Computed values

When Y3GaAl2N6 (space group P3m1) is calculated with M06-SX, the atomic volume is 14 Å³/atom.

When Zr2Ti2PdPt3Si4 (space group Fmm2) is calculated with PET-OMat-S (machine-learned potential), the atomic volume is 18 Å³/atom.

We ran PBEsol on Ba3InO (space group Pm-3m) (+3% equibiaxial strain in (001)) and found that its atomic volume is 33 Å³/atom.

We ran GFN1-xTB (tight binding) on Pb4SnSe5 (space group C2/m) and found that its atomic volume is 25 Å³/atom.

We ran AM05 on Sb6WO12 (space group R-3) and found that its atomic volume is 16 Å³/atom.

We ran HSE06 on Ba3HfZrTiO9 (space group P3m1) (+1% equibiaxial strain in (0001)) and found that its atomic volume is 14 Å³/atom.

When TiTaC2 (space group P-3m1) is calculated with LDA, the atomic volume is 10 Å³/atom.

We ran r2SCAN+SOC on Fr2TlInBr6 (space group Fm-3m) and found that its atomic volume is 40 Å³/atom.

We ran LAK on Mg2STe (space group R3m) (+1.5% equibiaxial strain in (0001)) and found that its atomic volume is 29 Å³/atom.

When WMoSe4 (space group Cm) is calculated with PET-OMAD-S+D3(BJ) (machine-learned potential), the atomic volume is 19 Å³/atom.

We ran HSE06 on SrYScTe4 (space group P2/m) (+1.6% biaxial strain in the (001) plane) and found that its atomic volume is 37 Å³/atom.

We ran r2SCAN on LaRh2B2O (space group I4/mmm) and found that its atomic volume is 13 Å³/atom.

When BeZnTe2 (space group P3m1) is calculated with PBEsol, the atomic volume is 25 Å³/atom.

When LaAu2Al (space group R-3m) is calculated with HSE06, the atomic volume is 23 Å³/atom.

We ran PBEsol on YAuSn (space group P6_3mc) and found that its atomic volume is 23 Å³/atom. Measurements on YAuSn (P63mc) find a volume of 22.87 Å³/atom (diffraction).

We ran r2SCAN on SrAg4Sb2 (space group R-3m) (uniaxially strained by +2% along [11-20]) and found that its atomic volume is 24 Å³/atom. In experiments on unstrained SrAg4Sb2 (R-3m), the volume is 23.19 Å³/atom (295 K, diffraction).

When CaAu2GeS2Se2 (space group C2) is calculated with PBEsol, the atomic volume is 24 Å³/atom.

We ran HSE12s on GdAgO2 (space group R-3m) and found that its atomic volume is 17 Å³/atom.

We ran HSE06 on ZnAl2S4 (space group P-42m) and found that its atomic volume is 21 Å³/atom. Experimentally, ZnAl2S4 (Fd-3m) has a volume of 17.88 Å³/atom (diffraction).

We ran LDA on Ge2N2O (space group Imm2) and found that its atomic volume is 14 Å³/atom. In the lab, Ge2N2O (Cmc21) shows a volume of 13.68 Å³/atom (diffraction).

When B3PAsSb (space group Imm2) (3 GPa) is calculated with r2SCAN, the atomic volume is 14 Å³/atom.

We ran rVV10 on TiPtTe4 (space group P-3m1) and found that its atomic volume is 28 Å³/atom.

When Sr2BiSbO6 (space group R-3) is calculated with HSE06, the atomic volume is 15 Å³/atom.

When Sn2O3 (space group P2_1/c) is calculated with MACE-MPA-0 (machine-learned potential), the atomic volume is 15 Å³/atom.

We ran PBEsol on Ag4CaSb2 (space group R-3m) and found that its atomic volume is 21 Å³/atom.

We ran r2SCAN on Li2MgBr3Cl (space group Amm2) and found that its atomic volume is 23 Å³/atom.

We ran GAM on TiIr2In (space group Fm-3m) and found that its atomic volume is 16 Å³/atom.

When CuGaAl (space group I4mm) is calculated with TPSS, the atomic volume is 15 Å³/atom.

When CdBi2PbO6 (space group R3) is calculated with BLYP, the atomic volume is 17 Å³/atom.

When NbVRe2 (space group Fm-3m) is calculated with PBEsol, the atomic volume is 15 Å³/atom.

When IrRhP2S2 (space group P2_1) is calculated with MACE-MPA-0 (machine-learned potential), the atomic volume is 16 Å³/atom.

When ZnAgRhH6 (space group F-43m) is calculated with PBEsol, the atomic volume is 8 Å³/atom.